formula, symmetry, system, functional, remark, result, expt.
4H-silicon carbide, -, "at 12 GPa, started as P63mc (form 1)", revTPSS, -, mean atomic volume 9.8 Å³ per atom, SiC (R3m) at ambient pressure: volume = 10.33 Å³/atom (diffraction)
ordered YRuGe0.5Si0.5, Pmn2_1, +1.5% uniaxial strain along [100], DFT-PBE, -, first-shell Ge bond distance (max.) 2.584 Å; average transverse strain -0.580 %, -
β-silicon nitride, -, at 16 GPa, PET-MAD-S 1.6 (machine-learned potential), without LO-TO splitting, maximum zone-center phonon frequency (no LO-TO splitting) 1126 1/cm, Si3N4 (P63/m) at ambient pressure: highest zone-centre phonon = 1047 cm⁻¹ (Raman)
ordered In0.5Ga0.5Sb, Cm, Cm order with 54% unlike pairs, rSCAN, doubtful: it includes the strain energy of another functional's geometry, enthalpy of formation -0.22 eV/atom, -
periclase (magnesium oxide), -, -3% uniaxial strain along [111], PET-MAD-S 1.6 (machine-learned potential), -, strain energy Es 9.251 meV/atom; uniaxial stress (tension positive) -10.70 GPa, -
PbGe, F-43m, -, DFT-PBEsol, -, mean atomic volume 31.4 Å³ per atom, -
In5AlP2As4, Pm, -, PET-MAD-S 1.6 (machine-learned potential), -, "G_Hill 28.67 GPa; Young's modulus E in the Hill approximation 74.31 GPa; Poisson's ratio νH in the Hill approximation 0.296; hardness (Vickers, empirical estimate) 4.330 GPa; vL (polycrystal) 4.434 km s⁻¹; polycrystalline transverse sound velocity 2.388 km s⁻¹", -
Ag2Cu3InSn2, Pm, -, DFT-r2SCAN, -, smallest first-neighbour distance of copper 2.498 Å; first-shell Cu bond distance (max.) 2.927 Å, -
HgV2S4, Fd-3m, -, DFT-r2SCAN, doubtful: it includes the strain energy of another functional's geometry, enthalpy of formation -0.88 eV/atom, -
filled skutterudite KCo4Sb12, -, -, DFT-PBE, -, unit-cell edge length a 9.203 Å, -
ordered CdSn0.5Ge0.5O3, R3, -, DFT (LDA), -, me* 0.19 mₑ, -
hcp zinc, P6_3/mmc, -, vdW-DF2, -, "near-Fermi-level density of states (DOS, window half-width ≈ 0.2 eV) 0.236 states/eV per atom; average band velocity magnitude at EF 12.61 10⁵ m/s; ħω_p (directional average) 9.042 eV; basal-plane Drude plasma energy ħω_p 8.642 eV; c-axis Drude plasma frequency 9.792 eV; bulk resistivity × MFP, directional mean 8.696 10⁻¹⁶ Ω m²", "plasma energy = 10.01 eV, plasma energy = 10 eV"
WMnZnAl9, P-6m2, -, SevenNet-0 (machine-learned potential), -, G_Hill 13.09 GPa; Young's modulus E in the Hill approximation 37.53 GPa; C11 135.5 GPa; C12 101.0 GPa; C13 71.63 GPa; C33 106.6 GPa, -
germanium monosulfide (GeS), R3m, "-4.5% biaxial strain in the (0001) plane, other dimensions held", RPBE, doubtful: it relaxed to a cell whose proportions differ from the given one's by over 8%, lowest zone-center optical phonon frequency (negative if imaginary) 171.3 1/cm, -
Ta2VN3, P-6m2, -, PET-OMat-S (machine-learned potential), -, mean atomic volume 10.2 Å³ per atom, -
LaCeCu2Sn2, P-3m1, -1.5% biaxial strain in the (11-20) plane, DFT-PBE, -, unit-cell edge length a 4.545 Å; unit-cell edge length c 7.913 Å; mass density 7.456 g/cc; average nearest-neighbor distance 2.830 Å; smallest first-neighbour distance of lanthanum 3.338 Å; first-shell La bond distance (max.) 3.425 Å, -
Ru5Co3Ni2, Cmmm, -, DFT-PBE, -, enthalpy of formation 0.16 eV/atom, -
Nb4BPTe2, P-3m1, -, SevenNet-l3i5 (machine-learned potential), -, mean atomic volume 18.3 Å³ per atom, -
Ga5NP4, R3m, -, DFT-PBE, -, mean atomic volume 19.0 Å³ per atom, -
CuPt-ordered GaP0.5As0.5, -, -, DFT-PBE, -, lowest zone-center optical phonon frequency (negative if imaginary) 69.13 1/cm, -
hafnium silicate (HfSiO4), F-43m, on the lattice of TiSiO4, B3LYP, -, calculated direct band gap 6.716 eV, -
ordered Sn0.75Ge0.25S0.25Se1.75, -, "sheet, +1% biaxial strain in its plane", DFT-PBEsol, -, harmonic average of the effective mass of holes over crystal directions 0.346 mₑ; strain energy Es 1.879 meV/atom; avg. in-plane σ2D (tension > 0) 0.828 N/m, -
La3Sc2P5, C2/m, at 6 GPa, DFT-PBE, -, "near-Fermi-level density of states (DOS, window half-width ≈ 0.2 eV) 0.162 states/eV per atom", -
Sc2O2Se, I4/mmm, -, MACE-MPA-0 (machine-learned potential), -, lowest zone-center optical phonon frequency (negative if imaginary) 21.43 1/cm, -